At the PBE+D3(BJ) level, Zn6P3Br2Cl in P31m shows a V/N of 23.0 Å³/atom. According to r2SCAN meta-GGA, sulvanite-type Cu3TaSe4 has a V/N of 22.7 Å³/atom. According to GFN1-xTB (tight binding), Sn3Ge5 in Cm has a V/N of 27.2 Å³/atom. At the r²SCAN+D3(BJ) level, ordered WS0.5Se1.5 in C2/m shows a V/N of 19.9 Å³/atom. According to PET-OMAD-S (machine-learned potential), ordered Ta0.5Nb0.5P in P-6m2 has a V/N of 15.5 Å³/atom. According to GGA-PBE, InGa3P2As2 in P1 (remark: doubtful: the cell isn't fully relaxed) has a V/N of 23.8 Å³/atom. According to PET-MAD-S 1.6 (machine-learned potential), InGa3As4 in P-43m has a V/N of 24.2 Å³/atom. At the PBE+D3 level, Ba2Sr4PbSnO2 in P-4m2 shows a V/N of 29.3 Å³/atom. At the PET-OMAD-S (machine-learned potential) level, SnWO5 in Pmc21 shows a V/N of 15.8 Å³/atom. As measured, MnZn (Pm-3m) has a volume of 14.47 Å³/atom (diffraction). At the GGA-PBEsol level, MnZn in Pm-3m shows a V/N of 12.7 Å³/atom. At the PBE+D3(BJ) level, Zn2BiSbN4 in I-4m2 shows a V/N of 12.4 Å³/atom. At the SevenNet-0 (machine-learned potential) level, InSc2N3 in Immm shows a V/N of 12.0 Å³/atom. At the GGA-PBE level, K2Pb2PSb in P3m1 shows a V/N of 36.1 Å³/atom. According to GGA-PBEsol, YInN2 in P4/mmm has a V/N of 13.6 Å³/atom. In experiments on GaP (F-43m), the volume is 20.24 Å³/atom (diffraction). At the WC level, GaP shows a V/N of 20.6 Å³/atom. According to DFT-LDA, CaMgS2 in R-3m has a V/N of 19.3 Å³/atom. According to MACE-MPA-0 (machine-learned potential), YInGe2O7 in C2 has a V/N of 13.9 Å³/atom. According to GGA-PBE, BaSr2CdFe2O6 in Cm has a V/N of 15.2 Å³/atom. According to EAM (force field), Pt2Al3 in P-3m1 has a V/N of 16.4 Å³/atom. According to GGA-PBE, LaCoSi in P4/nmm has a V/N of 20.1 Å³/atom. According to PET-OMat-S (machine-learned potential), ordered Pt5CdAs0.5P0.5 in I4/mmm has a V/N of 16.4 Å³/atom. In experiments on FeN (F-43m), the volume is 9.99 Å³/atom (diffraction). At the GGA-PBE level, zinc-blende FeN (remark: doubtful) shows a V/N of 9.6 Å³/atom. According to r2SCAN meta-GGA, In6P2SbAs3 in Pm has a V/N of 28.6 Å³/atom. Experimentally, CaC2 (P-1) has a volume of 16.32 Å³/atom (diffraction). At the GGA-PBEsol level, CaC2-II shows a V/N of 15.6 Å³/atom. According to PET-OMat-S (machine-learned potential), PtPdNi2Si2Ge2 in Pm has a V/N of 14.5 Å³/atom. At the MACE-MPA-0 (machine-learned potential) level, InGa2AlO6 in R3 shows a V/N of 10.4 Å³/atom. At the GGA-PBEsol level, ordered SrZr0.5Ti0.5O3 in I4/m shows a V/N of 12.8 Å³/atom. According to MACE-MPA-0 (machine-learned potential), ordered In0.5Ga0.25Al0.25Sb0.75As0.25 in Amm2 has a V/N of 31.2 Å³/atom. According to DFT-LDA, ordered In0.25Ga0.75P0.25As0.75 in Pm has a V/N of 22.7 Å³/atom. According to PET-OMAD-S (machine-learned potential), ordered In0.5Ga0.5AlSe3 in R3 has a V/N of 21.8 Å³/atom. At the PBE+D3(BJ) level, SbNbTe4 in Pmn21 shows a V/N of 27.3 Å³/atom. According to GGA-PBE, KLuF4 in R-3m has a V/N of 16.1 Å³/atom.